Calculated properties

crystal	space group	system	measured	theory	result
VPtSe4	C2/m	-	-	PBE+D3(BJ)	formation energy per atom -0.43 eV per atom
O3-NaCoO2	R-3m	+2.4% uniaxial strain along [1-100], other dimensions held	-	vdW-DF2	strain-induced change in total energy 5.106 meV atom⁻¹; uniaxial normal stress (compression negative) 6.445 GPa
Ti2N2O	Cmc21	-	-	PW91	theoretical E_gap 2.16 eV
Al2ScLaO6	Imm2	-	-	DFT (LDA)	volume per atom 10.0 Å³ per atom
K4Ag2AsBi	Amm2	-	-	TPSS	directional harmonic mean hole mass ⟨1/mh*⟩⁻¹ 1.563 m₀
Cu2CdSnO4	P-3m1	at 1 GPa	-	PBE+D3(BJ)	unit-cell edge length a 3.265 Å; unit-cell edge length c 10.99 Å; crystal density 6.912 g cm⁻³; mean NN distance 2.123 Å; minimum first-shell coordination distance d_min of Cu 2.042 Å; maximum distance from Cu to its first-shell neighbors 2.042 Å
ZrSrO3	Cm	-	ZrSrO3 (Pnma): volume = 13.79 Å³/atom (diffraction)	DFT-PBE	volume per atom 15.4 Å³ per atom
Zn3Mg2O5	Imm2	+1% biaxial strain in the (001) plane, other dimensions held	-	DFT (LDA)	directional harmonic mean hole mass ⟨1/mh*⟩⁻¹ 1.226 m₀